Calculations on L12 ScAl3 [Pm-3m] with HSE06 yield a bulk modulus B of 92 GPa. When ScAl3 (Pm-3m) is measured, the bulk modulus is 99 GPa (L1_2, 298 K). With revTPSS, we obtain for MnP-type NiSi [Pnma] a bulk modulus B of 191 GPa. Measurements on it find a bulk modulus of 165 GPa (powder, 300 K, synchrotron X-ray diffraction in a diamond anvil cell). With r2SCAN, Reuss's bound at 300 K, we obtain for fluorite europous fluoride a bulk modulus B of 72 GPa. As measured, it has a bulk modulus of 64.4 GPa (fluorite, single crystal, 300 K, adiabatic, from single-crystal constants, ultrasonic pulse). Calculations on pyrite-type platinum diarsenide with PET-OMAD, Reuss's bound at 300 K, on a structure that the potential relaxed and DFT didn't yield a bulk modulus B of 134 GPa. Measurements on PtAs2 (Pa-3) find a bulk modulus of 224 GPa (cubic pyrite, powder, synchrotron X-ray diffraction in diamond anvil cell). Calculations on BiMn2O5 [Pbam] with RPBE, Reuss's bound, as under hydrostatic pressure yield a bulk modulus B of 101 GPa. Measurements on it find a bulk modulus of 138 GPa (synchrotron powder XRD in diamond anvil cell). With r2SCAN+rVV10, we obtain for B3 beryllium telluride a bulk modulus B of 61 GPa. Experimentally, it has a bulk modulus of 66.8 GPa (zinc blende (B3), powder, 300 K). Calculations on Re2P [Pnma] (at the r2SCAN geometry) with RPA yield a bulk modulus B of 313 GPa. Measurements on it find a bulk modulus of 304 GPa (powder). With revTPSS, Reuss's bound, as under hydrostatic pressure, we obtain for titanite-type CaSi2O5 a bulk modulus B of 163 GPa. In experiments on it, the bulk modulus is 178.2 GPa (titanite structure, A2/a, isothermal, high-pressure phase, K' fixed at 4, high-pressure X-ray diffraction). Calculations on monoclinic copper germanium sulphide with AM05 yield a bulk modulus B of 82 GPa. Calculations on spinel zinc thiochromite with PET-OMat, Reuss's bound at 300 K, on a structure that the potential relaxed and DFT didn't yield a bulk modulus B of 84 GPa. In experiments on it, the bulk modulus is 96 GPa (300 K, synchrotron powder XRD in a diamond anvil cell with helium). Calculations on cubic Laves phase lanthanum dialuminide with r2SCANh yield a bulk modulus B of 72 GPa. As measured, it has a bulk modulus of 69 GPa. Calculations on skutterudite CeRu4Sb12 with r2SCAN+rVV10 yield a bulk modulus B of 108 GPa. Experiment gives it a bulk modulus of 96.6 GPa (filled skutterudite, single crystal, 4.2 K, ultrasonic phase comparison). With vdW-DF2, we obtain for indium orthovanadate [Cmcm] a bulk modulus B of 74 GPa. Experiment gives it a bulk modulus of 69 GPa (CrVO4-type). Calculations on orthorhombic osmium diboride with vdW-DF-cx yield a bulk modulus B of 320 GPa. When it is measured, the bulk modulus is 343 GPa (equation of state). Calculations on h-lutetium manganite [P6_3cm] with r2SCAN yield a bulk modulus B of 177 GPa. With PBE0, we obtain for rocksalt rubidium fluoride [Fm-3m] a bulk modulus B of 27 GPa. As measured, it has a bulk modulus of 26.3 GPa (rocksalt, 298 K, isothermal, from compiled compressibilities).